At the DFT (PBE) level, Li2NbO6Ta (C2, No. 5) (remark: doubtful: it includes the strain energy of another functional's geometry) shows a LiNbO3–LiTaO3 mixing energy (C2/m endmembers as reference) of 0.718 meV atom⁻¹. According to DFT (PBEsol), a (001) film of PdSi (about 12 Å thick) has a density of states N(E) averaged over approximately E_F ± 0.2 eV of 0.400 states/eV per atom. According to DFT (PBE), a (11-20) slab of CGe5Si2 (P3m1, No. 156) (9.4 Å film) has an EA of 4.35 eV. According to DFT (PBEsol), a (0 1 0) slab of AsPSiZn (Cc, No. 9) (3.9 Å film) has a calculated band gap of 1.29 eV. At the revPBE level, a neutral Nb vacancy (V_Nb) in CNb2 (P-3m1, No. 164) (27-atom cell, C-rich) (remark: doubtful: it includes the strain energy of another functional's geometry) shows a defect formation energy of 3.68 eV. At the HSEsol level, a neutral Y antisite on the Ta site (Y_Ta) in M'-O4TaY (24-atom cell) shows a calculated largest energy gap near the Fermi level of 5.277 eV and a calculated HOMO-LUMO gap of 0.296 eV. In experiments on O4TaY (P2/c), the optical gap is 5.1 eV (at an unstated temperature, from absorption and luminescence, on a powder). At the PW91 level, RuCo2IrSi8 (Cmmm) shows a calculated band gap of 0.00 eV. At the DFT (PBEsol) level, the (001) surface of rock-salt TiN (Fm-3m) (6.3 Å film) shows a WF of 2.92 eV. As measured, TiN (Fm-3m) has a work function of 4.6 eV. According to HSE06@PBE, a (10-10) slab of wurtzite MgTe (4.0 Å film) has a calculated band gap of 3.63 eV. Experiment gives bulk MgTe (β, wurtzite, P63mc) a band gap of 3.49 eV (direct). At the DFT (PBEsol) level, MnFeGaBi (Pmn21) shows a unit-cell parameter a of 4.111 Å, a lattice parameter b of 6.027 Å, a lattice constant c of 5.297 Å, a ρ of 9.854 g/cc, a ⟨d_NN⟩ of 2.545 Å and a separation of the closest pair of atoms of 2.446 Å. At the DFT (PBEsol) level, GeO4Si (I4_1md, No. 109) shows a ΔH_f of -2.28 eV atom⁻¹. At the DFT (PBEsol) level, TlTaS3 (Pnma) (remark: doubtful: it includes the strain energy of another functional's geometry) shows a ΔH_f of -0.88 eV atom⁻¹. At the PET-OMat-S+D3(BJ) (machine-learned potential) level, Ba3SrS6 (Imm2) shows a K_0 of 39 GPa. According to MACE-MPA-0 (machine-learned potential), the (100) surface of In4GaSb5 (I-4m2) (4.6 Å film) has a surface energy of 0.34 J/m^2. According to HSE06 hybrid DFT, a (11-20) slab of AsIn2P (R3m, No. 160) (4.3 Å film) has a calculated band gap of 2.35 eV. At the r²SCAN+D3(BJ) level, Sn3S2Se4 (C2/m) shows a unit-cell parameter a of 13.95 Å, a lattice parameter b of 3.773 Å, a lattice constant c of 8.949 Å, a ρ of 5.381 g/cc, a ⟨d_NN⟩ of 2.644 Å and an angle between the a and c axes of the conventional cell of 105.3 deg. At the GFN1-xTB (tight binding) level, AlAs3Ga3Sb (R3m, No. 160) shows a K_0 of 58 GPa. According to LAK, AgAl (P4/mmm, No. 123) has a density of states N(E) averaged over approximately E_F ± 0.4 eV of 0.320 states/eV per atom, an isotropically averaged Drude plasma energy of 8.115 eV, a bare in-plane plasma frequency ω_p,ab of 8.180 eV, an intraband plasma frequency ω_p (E ∥ c) of 7.983 eV, a bulk resistivity × MFP, directional mean of 8.929 10⁻¹⁶ Ω m² and an in-plane ρλ product of 8.718 10⁻¹⁶ Ω m². According to r2SCAN meta-GGA, a (1 0 0) slab of CCsNS (Pnma, No. 62) (4.1 Å film) has an EA of 1.12 eV. At the DFT (PBEsol) level, a (0 0 1) slab of ramsdellite MnO2 (4.6 Å film) (remark: not the ground state) shows a highest spin magnetic moment among all atomic sites of 2.801 μB. According to CHGNet 0.3.0 (machine-learned potential), Ta2N (P-31m) has a cell volume per atom of 13.5 Å³ per atom. At the PBE+D3(BJ) level, MoSSe2TeW (Pm, No. 6) shows a ΔH_f of -0.59 eV atom⁻¹. According to DFT (PBEsol), CdMgO3Zn (Cm, No. 8) has an effective mass of electrons of 0.17 m0. According to AM05, a (11-20) slab of α-AlLiO2 (R-3m, No. 166) (14.0 Å film) has an ionization potential of 5.73 eV.